Compound	Symmetry	System	Functional	Remark	Result	experiment
PdPbI6	R-3m, #166	under biaxial strain of -0.75% in the (0001) plane	r2SCAN	-	unit cell dimension a 12.26 Å; lattice parameter c 7.785 Å; theoretical density 5.285 g/cm3; average nearest-neighbor distance 2.796 Å; d_min(I–first shell) 2.732 Å; longest center-to-vertex distance in the I coordination polyhedron 2.732 Å	-
LaLuAl2O6	P4/mmm, #123	pressure: 6 GPa	HSE06	-	calculated E_g (direct) 5.250 eV; hole conductivity effective mass (directional harmonic mean) 0.803 m_0	-
Fe2Co2Pd3	R3m, #160	-	HSE06	-	calculated band gap 0.00 eV	-
TaNb3Pt8	Immm	-	SevenNet-l3i5 (machine-learned potential)	-	cell volume per atom 16.6 Å^3/atom	-
RbIrF6	R-3m, #166	at the lattice parameters of KIrF6	PBEsol	-	net spin moment 0.25 μ_B/atom	-
SnH2F2	C2/c, #15	pressure: 4 GPa	HSE06+D3	-	calculated band gap 6.08 eV	-
InGa2Al4P7	Imm2	-	MS-B86bl	-	calculated band gap 1.72 eV	-
Rb2VSeCl5	I4mm, #107	-	PBEsol+U	doubtful	hole conductivity effective mass (directional harmonic mean) 1.715 m_0	-
Pb4N2Se	Cmcm, #63	-	PET-OMat-S (machine-learned potential)	-	lowest zone-centre optic mode frequency (negative when imaginary) -84.52 cm^-1	-
In5As4Sb	R-3m, #166	-	PBEsol	-	average DOS within approximately ±0.2 eV of the Fermi level 0.546 states/eV per atom	-
monoclinic Cu2SiS3	Cc, #9	under biaxial strain of +3% in the (001) plane	HSE12	-	calculated band gap 2.86 eV	unstrained Cu2SiS3 (Cc): band gap = 2.56 eV (powder)
NbVI6	P-31m, #162	-	LAK	-	largest atomic spin magnetic moment 2.479 Bohr magnetons	-